DFT results

At the HSE06@PBE level, rhombohedral As2BGa in R3m shows a computed minimum direct band gap of 0.841 eV.
According to HSE06@PBE, monoclinic GeO4Si in P2/c has a computed minimum direct band gap of 4.736 eV.
At the DFT (LDA) level, monoclinic AlGa2O6Sc in Cm shows a computed minimum direct band gap of 2.697 eV.
Experiment gives unstrained Br2ClCsPb (alloy, Pnma) a band gap of 2.59 eV. According to PBE+D3(BJ), tetragonal Br2ClCsPb in P4/mmm (under uniaxial strain of -4.5% in the [100] direction) has a computed minimum direct band gap of 1.190 eV.
According to GW (G₀W₀@PBE), monoclinic GeO8Si3 in C2/m has a computed minimum direct band gap of 6.754 eV.
At the B3PW91 level, trigonal Al3As2Sb in P3m1 shows a computed minimum direct band gap of 1.884 eV.
At the DFT (LDA) level, tetragonal MgO4Sn2Zn in P4mm shows a computed minimum direct band gap of 1.513 eV.
At the DFT (LDA) level, AlB7N8 in Cm (at 1 GPa) shows a computed minimum direct band gap of 1.950 eV.
According to PBEsol0, Ge4SSe3 in Pm has a computed minimum direct band gap of 2.192 eV.
At the vdW-DF level, tetragonal BrCs2I5Si in I4mm shows a computed minimum direct band gap of 0.350 eV.
At the SCAN level, In2PAs in P-4m2 (+1.6% biaxial strain in the (110) plane, other dimensions held) shows a computed minimum direct band gap of 0.231 eV.
According to DFT (LDA), monoclinic S7SeW4 in Pm (biaxial ε_∥ = -2.4%, (001) plane) has a computed minimum direct band gap of 1.220 eV.
At the HSE06@PBE level, orthorhombic O8Si3Zr in Fmm2 (under uniaxial strain of -2% in the [001] direction) shows a computed minimum direct band gap of 6.598 eV.
According to DFT-r2SCAN, monoclinic AlCu2InO4 in P2/m has a computed minimum direct band gap of 1.512 eV.
At the GW (G₀W₀@PBE) level, hexagonal Na2Se in P63/mmc shows a computed minimum direct band gap of 2.267 eV.
At the WC level, tetragonal Au4LaO8Rb in I-4 (biaxial ε_∥ = -3.6%, (001) plane) shows a computed minimum direct band gap of 1.534 eV.
According to GFN1-xTB (tight binding), monoclinic Mo2S7SeW2 in Pm (under uniaxial strain of -1% in the [010] direction) has a computed minimum direct band gap of 1.549 eV.
In experiments on LiGaO2 (orthorhombic, Pna21), the band gap is 5.6 eV. At the HSE06@PBE level, LiGaO2 in P4/mmm shows a computed minimum direct band gap of 3.263 eV.
At the DFT-PBEsol level, monoclinic Al7As4GaSb4 in Cm (biaxial ε_∥ = -1.5%, (100) plane) shows a computed minimum direct band gap of 0.473 eV.
According to LAK, orthorhombic Ba2LaO6Ta in Pmm2 has a computed minimum direct band gap of 3.817 eV.
According to DFT-PBEsol, Ba3Sn2TiO9 in P4/mmm has a computed minimum direct band gap of 1.770 eV.
According to revPBE, tetragonal Mg3Se4Zn in P4/mmm has a computed minimum direct band gap of 0.946 eV.
According to HSE06@PBE, rhombohedral B6N5P in R3 (biaxial ε_∥ = -2.4%, (0001) plane) has a computed minimum direct band gap of 4.788 eV.
According to HSE06@PBE, monoclinic Al5GaP6 in Cm has a computed minimum direct band gap of 2.801 eV.